Calculated properties

r2SCAN+U gives CrTiVO6 [Pc] a bulk modulus K of 174 GPa.
r²SCAN predicts that the (100) surface plane of PdZn [Cmmm] has a work function φ of 4.71 eV.
r2SCAN+rVV10 predicts that Zr4AsN4Br2 [R-3m] has a formation enthalpy of -1.76 eV/atom.
GGA-PBEsol predicts that NaSc3S4 [R-3m] has a net magnetization of 0.00 μB per atom.
HSE06 with spin-orbit coupling predicts that lead(IV) sulfide [Pa-3] has a computed energy gap of 1.00 eV.
r²SCAN predicts that CaYCu2O4 [I4/mmm] has a minimum plasma energy over polarizations of 1.55 eV, an intermediate-to-maximum principal plasma frequency ratio of 1, a flat-surface solar absorptance of 59 %, a daylight transmittance at a film thickness of 10 nm of 84 %, a −ε′/ε″ (633 nm) of 0.00 and a reflectance at 633 nm of 8 %.
HSE gives BePt4S5 [I-4m2] a computed direct band gap of 1.79 eV.
HSE gives NaHgCdInTe4 [I-4] a computed direct band gap of 1.13 eV.
HSE predicts that RaTaNbSe4 [Pbcm] has a computed direct band gap of 1.01 eV, a crystal density of 7.56 g/cc and an energy relative to competing phases of 10 meV per atom.
r2SCAN+rVV10 gives MoO2 [P63/mmc] a net magnetization of 0.00 μB per atom.
r²SCAN predicts that tin(IV) sulfide [Fd-3m] (carriers: electrons, per-atom: 0.1) has a r2SCAN superconducting transition temperature at a doping of 0.1 electrons per atom of 8.7 K, a superconducting critical temperature Tc at an electron doping of 0.1 per atom (anisotropic theory, r2SCAN) of 8.5 K, an electron-phonon coupling strength calculated with r2SCAN for 0.1 added electrons per atom of 0.75 and an α²F-weighted log-average phonon energy from r2SCAN with 0.1 excess electrons per atom of 18.4 meV.
r²SCAN predicts that La4LuSc2AlO12 [P-1] has a crystal density of 6.60 g/cc and an energy of cohesion of 7.02 eV/atom.
r²SCAN predicts that Mg2Mn3O8 [C2/m] (temperature: 300) (remark: without scattering by spins) has a maximum directional lattice thermal conductivity at 300 K from the Boltzmann transport equation with r2SCAN of 22.79 W/mK, a Tr(κL)/3 of the isotopically pure material at 300 K (BTE, r2SCAN functional) of 18.21 W/mK, a r2SCAN phonon thermal conductivity in the a direction at 300 K from Boltzmann transport theory of 13.63 W/mK, a κ_lat,b (300 K, BTE, r2SCAN) of 19.23 W/mK and a c-axis lattice thermal conductivity at 300 K from the Boltzmann transport equation with r2SCAN of 22.77 W/mK.
r²SCAN predicts that CA2 [C2/c] has a bulk modulus K of 123 GPa. As measured, it has a bulk modulus of 123 GPa (single crystal, high-pressure synchrotron single-crystal X-ray diffraction).
HSE gives CsMgF3 [Pm-3m] a computed energy gap of 9.01 eV.
r2SCAN, static, by perturbation theory gives (PH4)Cl·3HF [P1] a static SHG d_max (parallel polarizations) of 3.77 pm/V and a static powder d_eff of 2.08 pm/V.